At the PBE level, HfTi3O8 (Immm) (+0.75% uniaxial strain along [010]) shows an atomic volume of 11.3 Å^3/atom.
At the PET-MAD-S 1.6+D3(BJ) (machine-learned potential) level, In<sub>2</sub>AlP<sub>2</sub>As (Cm) (+1% strain applied along the [010] axis) shows an atomic volume of 24.4 Å^3/atom.
At the EAM (force field) level, Fe2CoPd (P4/mmm) shows an atomic volume of 12.5 Å^3/atom.
At the PET-MAD-S 1.6 (machine-learned potential) level, ThCr2Si2-type BaPd<sub>2</sub>As<sub>2</sub> shows an atomic volume of 21.3 Å^3/atom.
According to revPBE, hafnium carbide (HfC) (P6<sub>3</sub>mc) ((0001) biaxial strain, ε = -1%) has an atomic volume of 16.1 Å^3/atom.
Experiment gives Sb (Pm-3m) a volume of 31.55 Å³/atom (diffraction). At the PBEsol level, antimony (Sb) (Pm-3m) shows an atomic volume of 28.9 Å^3/atom.
At the PBE level, zinc-blende AlP (F-43m) shows an atomic volume of 20.9 Å^3/atom.
According to PBE+D3, B<sub>2</sub>AlP<sub>2</sub>As (P3m1) (+2.4% strain applied along the [0001] axis) has an atomic volume of 15.4 Å^3/atom.
Experimentally, CuZn (Pm-3m) has a volume of 12.77 Å³/atom (diffraction). At the rVV10 level, beta-brass (CuZn) shows an atomic volume of 13.2 Å^3/atom.
At the MACE-MPA-0 (machine-learned potential) level, YScIn<sub>2</sub>N<sub>4</sub> (P2/m) (+1% strain applied along the [100] axis) shows an atomic volume of 13.1 Å^3/atom.
According to MACE-MPA-0 (machine-learned potential), tetragonal BaNi<sub>2</sub>As<sub>2</sub> (-1.2% strain applied along the [110] axis) has an atomic volume of 20.2 Å^3/atom.
According to rigid-ion Morse (force field), Sr<sub>2</sub>ZrTiO<sub>6</sub> (I4/m) ((110) biaxial strain, ε = +3%) has an atomic volume of 13.6 Å^3/atom.
At the rev-vdW-DF2 level, CaGeCS (Pmm2) shows an atomic volume of 19.8 Å^3/atom.
In the lab, unstrained Sr2VO4 (I4/mmm) shows a volume of 13.22 Å³/atom (diffraction). At the PET-OMat-S (machine-learned potential) level, alpha-Sr<sub>2</sub>VO<sub>4</sub> (I4/mmm) ((110) biaxial strain, ε = -1.5%) shows an atomic volume of 13.6 Å^3/atom.
Measurements on TiCu (P4/mmm) find a volume of 14.08 Å³/atom (diffraction). At the MACE-MPA-0 (machine-learned potential) level, TiCu (P-6m2) shows an atomic volume of 14.5 Å^3/atom.
Experimentally, K2CaC2O6 (R-3m) has a volume of 13.80 Å³/atom (diffraction). At the LDA level, bütschliite K<sub>2</sub>CaC<sub>2</sub>O<sub>6</sub> shows an atomic volume of 12.9 Å^3/atom.
At the MACE-MPA-0+D3(BJ) (machine-learned potential) level, K4PtNiH4 (P4/mmm) (-3% uniaxial strain along [110]) shows an atomic volume of 19.2 Å^3/atom.
At the r2SCAN level, IrCoGeSi (P21) (+1% uniaxial strain along [001]) shows an atomic volume of 12.9 Å^3/atom.
According to Tersoff (force field), Ge3Si (P-4m2) has an atomic volume of 21.9 Å^3/atom.
According to PBEsol, CuPt-ordered GaAlAs<sub>2</sub> (+2.4% strain applied along the [0001] axis) has an atomic volume of 23.3 Å^3/atom.
According to PBE, ZnAl (Cm) has an atomic volume of 15.9 Å^3/atom.
At the LDA level, GeZrCSn (R3m) shows an atomic volume of 20.6 Å^3/atom.
At the PBEsol+D3 level, MgZnO<sub>2</sub> (R-3m) shows an atomic volume of 9.4 Å^3/atom.
At the PET-OMat-S (machine-learned potential) level, CsBiO<sub>3</sub> (Pm-3m) (-2.4% strain applied along the [001] axis) shows an atomic volume of 17.0 Å^3/atom.
Experiment gives Na (Im-3m) a volume of 37.98 Å³/atom (78 K, diffraction). At the PET-MAD-S 1.6 (machine-learned potential) level, bcc sodium shows an atomic volume of 37.6 Å^3/atom.
According to r2SCAN, Hf<sub>3</sub>GeO<sub>8</sub> (Pmmm) has an atomic volume of 11.7 Å^3/atom.
In the lab, TiO2 (P42/mnm) shows a volume of 10.38 Å³/atom (diffraction). According to PET-MAD-S 1.6 (machine-learned potential), titanium dioxide (TiO<sub>2</sub>) (Fd-3m) has an atomic volume of 24.2 Å^3/atom.
At the PBEsol level, RhIr5Al6 (P4/mmm) shows an atomic volume of 13.3 Å^3/atom.
Experimentally, CsI (Pm-3m) at ambient pressure has a volume of 47.62 Å³/atom (diffraction). At the LDA level, CsCl-type CsI (Pm-3m) (at 3 GPa) shows an atomic volume of 38.3 Å^3/atom.
At the GFN1-xTB (tight binding) level, In<sub>4</sub>AlP<sub>5</sub> (R3m) (-1% strain applied along the [0001] axis) shows an atomic volume of 25.3 Å^3/atom.
According to LDA, TiWO<sub>5</sub> (Amm2) ((010) biaxial strain, ε = -1.5%) (remark: doubtful: the cells may differ in a second way, such as a distortion that only some of them made, so their differences needn't come from the stated change) has an atomic volume of 12.5 Å^3/atom.
At the AM05 level, Ag<sub>9</sub>InSbBi (P3m1) shows an atomic volume of 19.0 Å^3/atom.